Computed values

rVV10 gives HfAl$_2$N$_2$ [C2/m, #12] a N(E) within ~0.4 eV of E$_F$ of 0.295 states/eV per atom.

PET-OMat-S (machine-learned potential) gives Ti2GaB6 [R-3m] a lowest optical phonon frequency at Γ (imaginary shown as negative) of 142.7 cm^-1.

hybrid DFT (HSE06) predicts that CsK2In2I5 [C2/m] has a calculated band gap of 2.83 eV.

DFT (PBEsol) gives PbGa$_2$MgN$_4$ [I-42m, #121] (remark: without LO-TO splitting) a maximum zone-center phonon frequency (no LO-TO splitting) of 596 cm^-1.

WC predicts that CN [Pnnm] has a calculated minimum direct energy gap of 4.637 eV.

r2SCAN+D3(BJ) gives SnGe5P6 [Cm] a ΔE$_f$ of 0.02 eV per atom.

LAK predicts that Ti$_2$ZrO [Cmmm, #65] has a ΔE$_f$ of -1.54 eV per atom.

DFT (r2SCAN) predicts that Mg$_3$CdTe$_4$ [Pmm2, #25] has a lowest optical phonon frequency at Γ (imaginary shown as negative) of 38.26 cm^-1.

DFT-LDA gives wurtzite CdTe a calculated minimum direct energy gap of 0.703 eV. As measured, CdTe (P63mc) has a band gap of 1.47 eV (film, UV-Vis absorption).

DFT-LDA gives CdCu$_2$I$_4$ [I-42m, #121] an electron effective mass of 0.19 m₀.

MACE-MPA-0 (machine-learned potential) predicts that TiTaGaC [P-3m1] (-1.5% biaxial strain in the (0001) plane) has a lowest optical phonon frequency at Γ (imaginary shown as negative) of 73.30 cm^-1.

DFT (r2SCAN) gives Al$_4$ScAs$_5$ [I-4, #82] a calculated minimum direct energy gap of 2.177 eV.

r2SCAN+D3(BJ) gives Sc3YO6 [R-3] a calculated minimum direct energy gap of 4.637 eV.

PET-OMat-S (machine-learned potential) predicts that Ga$_2$CuPd$_2$Y [P-3m1, #164] has a ΔE$_f$ of -0.64 eV per atom.

rev-vdW-DF2 predicts that ZrPt3S8 [P-3m1] has an electron effective mass of 0.61 m₀.

HSE06+D3 gives HfAg$_2$Br$_6$ [P-31m, #162] a calculated band gap of 3.32 eV.

rVV10 predicts that SnS$_2$ [Fd-3m, #227] has a volume of 24.3 Å³ per atom.

hybrid DFT (HSE06) gives Ru$_3$WTi$_4$ [P4/mmm, #123] (remark: doubtful: it includes the strain energy of another functional's geometry) a ΔE$_f$ of -0.73 eV per atom.

DFT (r2SCAN) predicts that LuBO$_3$ [Pmmn, #59] has a calculated minimum direct energy gap of 4.392 eV.

DFT-LDA gives HfScIn [P4/nmm] a N(E) within ~0.2 eV of E$_F$ of 0.927 states/eV per atom.

hybrid DFT (HSE06) predicts that Te [P3121] (-1% uniaxial strain along [0001]) has a volume of 36.7 Å³ per atom. In the lab, unstrained Te (P3121) shows a volume of 33.94 Å³/atom (diffraction).

DFT (r2SCAN) predicts that CdLiRbO$_2$ [C2/m, #12] has a ΔE$_f$ of -1.48 eV per atom.

GW (G₀W₀@PBEsol) predicts that SbN$_9$ [R-3, #148] (at 6 GPa) has a calculated band gap of 3.57 eV.

SevenNet-0+D3(BJ) (machine-learned potential) gives HfBaN$_2$ [I-42d, #122] a ΔE$_f$ of -1.40 eV per atom.

PET-OMat-S (machine-learned potential) predicts that CaZn3V2O8 [R-3m] has a volume of 11.7 Å³ per atom.

DFT (PBEsol) predicts that Mg2PbGeBi4 [I-4] has a volume of 36.4 Å³ per atom.

HISS gives SnPb$_3$Se$_4$ [R-3m, #166] a calculated band gap of 0.56 eV.

DFT (PBEsol) gives InPdO$_2$ [P6$_3$/mmc, #194] an elastic stiffness constant C$_{33}$ of 409.6 GPa, an elastic stiffness constant C$_{44}$ of 27.01 GPa, a ν (Hill average) of 0.359, a longitudinal sound velocity v$_l$ (polycrystalline) of 5.165 km/s, a shear sound speed (polycrystalline) of 2.420 km/s and a Debye temperature (elastic) of 337.7 K.

PBEsol+SOC gives InVSbF$_6$ [P3, #143] a net magnetization of 0.33 Bohr magnetons per atom.

hybrid DFT (HSE06) gives Mg2ZnAs2 [P3m1] (-2.25% biaxial strain in the (0001) plane, other dimensions held) a calculated band gap of 1.25 eV.

DFT (r2SCAN) predicts that Nb$_2$Sr$_2$S$_7$ [Cmc2$_1$, #36] has a hole effective mass (harmonic mean over directions) of 1.193 m₀.

DFT (r2SCAN) gives WTiGeSi$_3$ [P4mm, #99] a N(E) within ~0.2 eV of E$_F$ of 0.312 states/eV per atom, a polarization-averaged intraband plasma energy of 4.641 eV, a Drude ħω_p (ab-plane component) of 5.011 eV, a c-axis Drude plasma frequency of 3.793 eV, a product of resistivity and electron mean free path, averaged over directions of 14.58 10⁻¹⁶ Ω m² and an ab-plane ρ × λ of 12.70 10⁻¹⁶ Ω m².